DFT results

NbSe2, ultrathin sheet, under an in-plane biaxial strain of -1.2% by GGA-PBEsol (remark: without LO-TO splitting) => ω_max(Γ) 303 cm-1
Ni4Cd3Si3 [No. 6], biaxially strained by +0.8% in the (100) plane by GGA-PBEsol => computed bandgap 0.00 eV
ordered Ga0.5Al0.5P [No. 156], biaxially strained by +2.4% in the (11-20) plane by GGA-PBEsol => m_h* (harmonic average over directions) 0.276 m₀
Zn4Fe4CO [No. 47] by GGA-PBEsol => computed bandgap 0.00 eV
orthorhombic W2C, biaxially strained by -1.6% in the (001) plane by MACE-MPA-0 (machine-learned potential) => average volume per atom 12.5 A^3/atom
ordered Cd0.75Hg0.25Te [No. 8], (100) plane strained biaxially by +2%, remaining dimensions unchanged by HSE06@PBE => computed bandgap 0.76 eV; vs expt.: Cd0.75Hg0.25Te (alloy, F-43m): optical gap 1.03 eV (film, electrodeposited, annealed at 300 C, optical absorption)
HfO2 [P42/nmc], -3.6% biaxial strain in the (100) plane by GGA-PBE => conduction-band effective mass 0.77 m₀
Ge2BiSbTe5 [Cm], -0.8% biaxial strain in the (001) plane by GGA-PBEsol => a-axis length 13.33 Å, lattice parameter b 5.993 Å, lattice parameter c 9.425 Å, ρ 6.830 g/cm3, nearest-neighbor distance averaged over all atoms 2.850 Å, shortest center-to-vertex distance in the Te coordination polyhedron 2.735 Å
CdSiSb2 [No. 123], at the lattice parameters of CuSiSb2 by GGA-PBEsol (remark: doubtful) => Fermi velocity averaged over the Fermi surface 10.43 10⁵ m/s
Pb3HfTi2O9 [No. 65] by r²SCAN => ΔH_f -2.65 eV/atom
TiSi [No. 65], [001] axis strained by +2%, remaining dimensions unchanged by GGA-PBEsol => N(E) within ~0.2 eV of E_F 0.573 states/eV per atom, Fermi velocity averaged over the Fermi surface 4.608 10⁵ m/s, strain energy 4.056 meV per atom, uniaxial stress σ (positive in tension) 4.979 GPa
B20 NiSi [No. 198], biaxially strained by +2.4% in the (001) plane by CHGNet 0.3.0 (machine-learned potential) => average volume per atom 11.6 A^3/atom; vs expt.: unstrained NiSi (Pnma): volume 12.15 Å³/atom (diffraction)
AlTaCSi [R3m] by MACE-MPA-0 (machine-learned potential) => average volume per atom 13.3 A^3/atom
Ni2AlO4 [Fd-3m] by r²SCAN => computed k-mesh bandgap (can be wider than the actual bandgap, values under 0.1 eV given as 0) 0.00 eV
Li2TiGeO5 [No. 129], at p = 5 GPa by PET-OMat-S (machine-learned potential) => average volume per atom 10.6 A^3/atom
RbHg3CoF9 [No. 188] by PBE+U => a-axis length 7.010 Å, lattice parameter c 13.11 Å
CoNiGe4 [R-3m] by DFT-LDA => c33 201.8 GPa, c44 44.33 GPa
NiPS3 [No. 12], biaxially strained by -1% in the (001) plane by SCAN => computed bandgap 1.59 eV; vs expt.: unstrained NiPS3 (monoclinic, C2/m): band gap 1.6 eV (approximate)
Heusler MnRh2Ge [Fm-3m] by GGA-PBEsol => computed bandgap 0.00 eV
ordered SnGe0.5Si1.5N4 [No. 5], biaxially strained by -1.6% in the (001) plane by GGA-PBE => a-axis length 9.566 Å, lattice parameter b 6.813 Å, lattice parameter c 6.810 Å, ρ 5.217 g/cm3, nearest-neighbor distance averaged over all atoms 1.793 Å, shortest center-to-vertex distance in the N coordination polyhedron 1.737 Å
rock-salt CsF, at p = 3 GPa by GGA-PBEsol => computed bandgap 5.44 eV; vs expt.: CsF (Fm-3m) at ambient pressure: band gap 9.9 eV
PdSi [No. 198], at the lattice parameters of CoSi by PET-MAD-S 1.6 (machine-learned potential) (remark: without LO-TO splitting) => ω_max(Γ) 523 cm-1
ordered Sn0.2Si0.8C [No. 156] by GGA-PBE => ΔH_f 0.05 eV/atom
B2 MgSc [Pm-3m] by r²SCAN => N(E) within ~0.2 eV of E_F 1.065 states/eV per atom, Fermi velocity averaged over the Fermi surface 3.623 10⁵ m/s
VCoSi [No. 216], +1% [001] uniaxial strain by GGA-PBE => ρ 5.741 g/cm3, nearest-neighbor distance averaged over all atoms 2.349 Å, shortest center-to-vertex distance in the Co coordination polyhedron 2.349 Å, maximum first-shell Co–neighbour separation r_max 2.349 Å, avg. transverse strain ε_T -0.285 %
BaCrAlO4 [C2] by PBE+U => largest local magnetic moment (spin contribution) 2.920 μ_B
delafossite CuYO2 [R-3m], +2.25% shear strain between [0001] and [1-100] by PET-OMAD-S+D3(BJ) (machine-learned potential) => strain energy 0.557 meV per atom, shearing stress 0.375 GPa
Rb3Mn2CoF9 [No. 194] by PBE+U => largest local magnetic moment (spin contribution) 4.650 μ_B
TiCo2Al [No. 123], -2.4% [001] uniaxial strain by SevenNet-0 (machine-learned potential) => average volume per atom 12.3 A^3/atom
wurtzite InAs, biaxially strained by -0.5% in the (0001) plane by GGA-PBEsol => a-axis length 4.267 Å, lattice parameter c 7.068 Å, ρ 5.655 g/cm3, nearest-neighbor distance averaged over all atoms 2.622 Å, shortest center-to-vertex distance in the In coordination polyhedron 2.622 Å, maximum first-shell In–neighbour separation r_max 2.636 Å; vs expt.: unstrained InAs (F-43m): density 5.665 g/cm³; unstrained InAs (wurtzite, P63mc): a = 4.274 Å
Ta2W3 [No. 69], biaxially strained by +1.2% in the (010) plane by SevenNet-0 (machine-learned potential) => strain energy 3.062 meV per atom, average in-plane stress (σ_xx + σ_yy)/2 (tensile > 0) 2.394 GPa
CoCu2Al [No. 99] by EAM (force field) (remark: doubtful: it relaxed to a cell whose proportions differ from the given one's by over 8%) => VRH shear modulus G 31.36 GPa, VRH Young's modulus 85.60 GPa, c11 116.4 GPa, c12 101.2 GPa, c13 101.1 GPa, c33 111.8 GPa